First-principles data

MACE-MPA-0 (machine-learned potential) predicts that TiNbAl (Imm2) has a formation energy per atom of -0.24 eV/atom. MACE-MPA-0 (machine-learned potential) gives Sc<sub>4</sub>GeSe<sub>2</sub>O (P2/m) an atomic volume of 18.3 A^3/atom. r2SCAN predicts that TaNbGe (Fmmm) (uniaxial [001] strain of -2%) has a lowest ω<sub>opt</sub>(Γ) (< 0 if imaginary) of 63.41 1/cm. PBEsol gives LiAl2NbO6 (R3) a m<sub>h</sub>* (harmonic average over directions) of 2.310 m_0, a G<sub>Hill</sub> of 84.09 GPa, a Hill-averaged Young's modulus of 215.7 GPa, a C<sub>11</sub> of 317.2 GPa and a C<sub>12</sub> of 144.1 GPa. PET-OMAD-S (machine-learned potential) gives TiTa<sub>4</sub> (R-3m) (-3.6% (0001) biaxial strain, out-of-plane dimension fixed) a lowest ω<sub>opt</sub>(Γ) (< 0 if imaginary) of 101.0 1/cm. In the lab, BiCuOS0.5Se0.5 (alloy, P4/nmm) shows a band gap of 0.89 eV (infrared diffuse reflectance). HSE06 gives Cu<sub>2</sub>Bi<sub>2</sub>O<sub>2</sub>SSe (P4mm) a computed minimum direct band gap of 1.470 eV. r2SCAN gives Mg<sub>2</sub>HgZnS<sub>4</sub> (P3m1) a formation energy per atom of -1.12 eV/atom. RPA@r²SCAN predicts that Ca<sub>2</sub>AlBiO<sub>6</sub> (R3) has a formation energy per atom of -2.52 eV/atom. AK13 predicts that SbGa<sub>3</sub>Se<sub>4</sub>Te<sub>2</sub> (Cm) has a computed energy gap of 1.43 eV. PBEsol+D4+SOC gives FrK<sub>3</sub>Br<sub>4</sub> (Cmmm) (fixed FrRb<sub>3</sub>Br<sub>4</sub> cell) a computed energy gap of 3.74 eV. r2SCAN gives Ba<sub>2</sub>Y<sub>2</sub>O<sub>5</sub> (C2/m) a formation energy per atom of -3.35 eV/atom. PET-OMat-S (machine-learned potential) predicts that ScCoZn (Imma) has a G<sub>Hill</sub> of 42.65 GPa, a Hill-averaged Young's modulus of 113.6 GPa, a Poisson's ratio (Hill) of 0.332, a longitudinal sound speed in the polycrystalline material of 5.217 km s⁻¹, a polycrystalline transverse sound velocity of 2.616 km s⁻¹ and an elastic Debye temperature θ<sub>D</sub> of 353.9 K.